BrF3 (space group Cmc21) was studied in PET-OMAD-S+D3(BJ) (machine-learned potential), where its volume equals 16.5 Å³/atom. Measurements on it find a volume of 16.07 Å³/atom (diffraction).
Within DFT-PBEsol, RbBSe3 (space group P2_1/c, No. 14) (+0.8% biaxial strain in the (100) plane) is found to have a volume of 26.6 Å³/atom. In experiments on unstrained RbBSe3 (P21/c), the volume is 26.77 Å³/atom (diffraction).
lithium tantalate (space group R3, No. 146) (R3 order with 61% unlike pairs) was studied in DFT-PBE, where its volume equals 11.9 Å³/atom. Measurements on LiTaO3 (R3c) find a volume of 10.56 Å³/atom (diffraction).
Within DFT-PBE, Pb2SSe (space group P4/mmm, No. 123) (-1.2% biaxial strain in the (001) plane) is found to have a volume of 28.0 Å³/atom.
Within PET-OMAD-S (machine-learned potential), Au2BiSn (space group P-6m2) is found to have a volume of 23.9 Å³/atom.
lanthanum yttrium oxide (space group P3m1, No. 156) (+1.2% biaxial strain in the (0001) plane) was studied in DFT-PBE, where its volume equals 15.4 Å³/atom.
GaIn3Se4 (space group P3m1, No. 156) was studied in PET-OMAD-S+D3(BJ) (machine-learned potential), where its volume equals 26.3 Å³/atom.
Within PET-MAD-S 1.6 (machine-learned potential), Nb3Ta4C7 (space group R-3m, No. 166) (+3% biaxial strain in the (0001) plane) is found to have a volume of 11.6 Å³/atom.
TiCrSiN (space group R3m, No. 160) was studied in DFT-PBEsol, where its volume equals 11.4 Å³/atom.
Within GFN1-xTB (tight binding), In2Ga3P5 (space group R3m) is found to have a volume of 23.7 Å³/atom.
Within PET-OMAD-S (machine-learned potential), simple cubic bismuth is found to have a volume of 33.3 Å³/atom. Experiment gives Bi (R-3m) a volume of 34.99 Å³/atom (4 K, diffraction).
Within SevenNet-0 (machine-learned potential), HgAu2SiTe4 (space group I-42m, No. 121) is found to have a volume of 32.0 Å³/atom.
Pb4SnSe5 (space group I4/mmm) (+2.4% biaxial strain in the (001) plane) was studied in DFT-PBE, where its volume equals 31.2 Å³/atom.
2H-SnS2 (space group P-3m1) (-2.4% biaxial strain in the (0001) plane) was studied in PBE+D3(BJ), where its volume equals 21.9 Å³/atom.
alpha-tin monoxide (space group P4/nmm, No. 129) was studied in vdW-DF2 (remark: doubtful: it relaxed to a cell whose proportions differ from the given one's by over 8%), where its volume equals 22.3 Å³/atom. Measurements on it find a volume of 17.48 Å³/atom (diffraction).
Within DFT-PBEsol, CrZrSb2 (space group P-3m1, No. 164) (remark: not the ground state) is found to have a volume of 21.9 Å³/atom.